DFT results

SnSi2Ge3 (I-4m2) by WC → cell volume per atom 23.6 Å³ per atom
tetragonal AgBS2 (I-42d) by DFT (LDA) → cell volume per atom 15.3 Å³ per atom
trigonal Ta2Sn2S7Se (P3m1), under uniaxial strain of -1.5% in the [11-20] direction by rVV10 → theoretical energy gap 0.00 eV
monoclinic Bi4Se4I3Cl (Cm) by vdW-DF3-opt1 → theoretical Eg^dir 1.334 eV
rhombohedral LaGaO3 (R-3c), +3.6% biaxial strain in the (0001) plane, other dimensions held by DFT-PBEsol → softest optical mode frequency at q = 0 (negative if unstable) 41.84 cm⁻¹, average high-frequency dielectric constant 5.242, orientationally averaged refractive index in the long-wavelength limit 2.290, Δn (ne − no) -0.079
rhombohedral Ga4AlBN6 (R3) by DFT-PBEsol → cell volume per atom 10.2 Å³ per atom
rhombohedral PtHgF6 (R-3) by DFT-PBEsol → heat of formation -1.40 eV atom⁻¹
triclinic In2TeSe (P1) by PET-OMAD-S+D3(BJ) (machine-learned potential) (remark: doubtful: it relaxed to a cell whose proportions differ from the given one's by over 8%) → cell volume per atom 26.2 Å³ per atom
tetragonal Sn2SiGeO8 (I-4m2) by rigid-ion Morse (force field) → cell volume per atom 11.2 Å³ per atom
tetragonal CuPtB2 (I-4m2), 4.5 GPa by DFT-PBEsol → DOS within ~0.2 eV of EF 0.268 states/eV per atom, average electron speed at the Fermi level 7.753 10⁵ m/s
WAl (P4/mmm) by AM05 (remark: without LO-TO splitting) → maximum zone-center phonon frequency (no LO-TO splitting) 340 cm⁻¹
rhombohedral CsAlC2S6 (R-3) by DFT-HSE06 → highest zone-center phonon frequency of the computed cell 933.4 cm⁻¹
monoclinic SrAlSiO4F (C2/c) by r²SCAN+D3(BJ)-ATM → heat of formation -3.43 eV atom⁻¹
orthorhombic Ti2AgAl3 (Cmmm), +1.5% biaxial (010) strain at constant perpendicular cell length by DFT-r2SCAN → mean nearest-neighbour distance 2.822 angstrom, minimum distance from Ag to its nearest neighbors 2.826 angstrom, maximum distance from Ag to its first-shell neighbors 2.906 angstrom
orthorhombic Nb2Ta2CN2 (Imm2) by r²SCAN+SOC → cell volume per atom 12.1 Å³ per atom
cubic zinc dioxide (ZnO2) (Pa-3), under biaxial strain of +1% in the (110) plane by r²SCAN+D4 → theoretical energy gap 2.83 eV; vs experiment: ZnO2 (Pa-3): band gap = 4.6 eV (nanostructure, optical absorption)